Formula; Symmetry; Case; Functional; Remark; Result; observed
tetradymite-type Sb2SeTe2; -; isolated sheet, number of layers: 2; HSEsol; -; calculated band gap 0.58 eV; bulk Sb2SeTe2 (R-3m): band gap 0.34 eV (296 K, optical transmission)
S2Te2VW; P-6m2; In_V, 1/4 substitution; MACE-MPA-0 (machine-learned potential); doubtful: it includes the strain energy of another functional's geometry; substitution energy 2.12 eV; -